When Na4IrS4 [C2/m] is calculated with DFT-r2SCAN (remark: not the ground state), the bulk modulus B is 30 GPa.
When Cs2CuBrCl6 [I4/mmm] is calculated with PET-OMAD-S (machine-learned potential), the bulk modulus B is 15 GPa.
When Ru2Cu3PtAl6 [P4/mmm] is calculated with PET-OMat-S (machine-learned potential), the bulk modulus B is 150 GPa.
We ran SevenNet-l3i5 (machine-learned potential) on ZrV3 [P4/nmm] and found that its bulk modulus B is 143 GPa.
We ran DFT-PBEsol on Cs3TaO4 [I-42m] and found that its bulk modulus B is 29 GPa.
When Rb2ScSbS4 [P2/m] is calculated with SevenNet-0 (machine-learned potential), the bulk modulus B is 40 GPa.
When Lu2SSe2 [C2/m] (C2/m site ordering) is calculated with SevenNet-l3i5 (machine-learned potential), the bulk modulus B is 48 GPa.
We ran MACE-MPA-0 (machine-learned potential) on L12 VPd3 and found that its bulk modulus B is 177 GPa. As measured, VPd3 (I4/mmm) has a bulk modulus of 180.3 GPa (ultrasonic sound velocities at 10 MHz).
When Rh2Ni4In7Sn [Pm] is calculated with PET-OMat-S (machine-learned potential), the bulk modulus B is 88 GPa.
We ran PET-OMat-S (machine-learned potential) on Tl2MnF5 [P4/mmm] and found that its bulk modulus B is 23 GPa.
We ran PET-OMAD-S (machine-learned potential) on CdTiBr6 [R-3] and found that its bulk modulus B is 25 GPa.
We ran SOGGA on In2Al4As5Bi [P3m1] and found that its bulk modulus B is 61 GPa.
When Li2HgGeS2Se2 [Fmm2] is calculated with DFT-PBEsol, the bulk modulus B is 39 GPa.
We ran SevenNet-l3i5 (machine-learned potential) on Pt2Fe5Pd3 [P2/m] and found that its bulk modulus B is 162 GPa.
When Nb2TaC2 [C2/c] is calculated with DFT-HSE06, the bulk modulus B is 257 GPa.
When CaAu4In2 [I4/mmm] is calculated with PET-OMAD-S (machine-learned potential), the bulk modulus B is 92 GPa.
When H3S2 [P1] is calculated with rev-vdW-DF2, the bulk modulus B is 8 GPa.
When LaRuCoSi2 [I-4m2] is calculated with PET-OMat-S (machine-learned potential), the bulk modulus B is 121 GPa.
When CrAlF6 [R-3] is calculated with MACE-MPA-0 (machine-learned potential), the bulk modulus B is 32 GPa.
We ran MACE-MPA-0 (machine-learned potential) on Sc2Co9Ga [P4/mmm] and found that its bulk modulus B is 152 GPa.
We ran MACE-MPA-0 (machine-learned potential) on Ti6VAl5 [P2/m] and found that its bulk modulus B is 125 GPa.
When Nb3Rh [Cmcm] is calculated with DFT-PBEsol, the bulk modulus B is 214 GPa.
We ran DFT-PBEsol on Sc2CuGe3 [P-6m2] and found that its bulk modulus B is 95 GPa.
When Pd2CoNiGe2 [P-4m2] is calculated with MACE-MPA-0 (machine-learned potential), the bulk modulus B is 155 GPa.